Benchmark for C22H8F8I4 (P-1)

Volume
- calculated, r2SCAN+rVV10: 13.77 Å³/atom
- experiment: 14.97 Å³/atom (296 K, diffraction)